hybrid DFT (HSE06) predicts that Cr3PtAu4 (P2/m) (+2.4% uniaxial strain along [100]) has a computed bandgap of 0.00 eV.
r2SCAN+D3(BJ) predicts that C6H10N2O4 (Ibam) (at 1.5 GPa) has a d_max from H to its first coordination shell of 1.081 Å and a ΔV/V0 of -4.553 %.
DFT-PBEsol predicts that FePt2Ni (P4/mmm) (+1.5% biaxial strain in the (001) plane) has a computed bandgap of 0.00 eV.
In experiments on unstrained Ni3Sn (Pm-3m), the volume is 13.03 Å³/atom (diffraction). MS-B86bl predicts that Cu3Au-type Ni3Sn (-2.4% uniaxial strain along [001]) has a volume of 12.5 A^3/atom.
rev-vdW-DF2 predicts that Hf2Sn3S2Se8 (P3m1) (+4.5% biaxial strain in the (0001) plane) has a strain energy per atom of 35.58 meV per atom and an avg. in-plane stress (+ = tension) of 4.696 GPa.
SevenNet-0 (machine-learned potential) predicts that Pd5Ni4 (Immm) (+1% uniaxial strain along [100]) has a strain energy per atom of 0.291 meV per atom and a uniaxial stress (tension positive) of 0.650 GPa.
DFT-PBEsol gives Mg2CdSnO4 (Imm2) an electron effective mass of 0.77 mₑ.
GW (G0W0@r2SCAN) gives CdSiCl6 (R-3) a computed Eg^dir of 4.793 eV.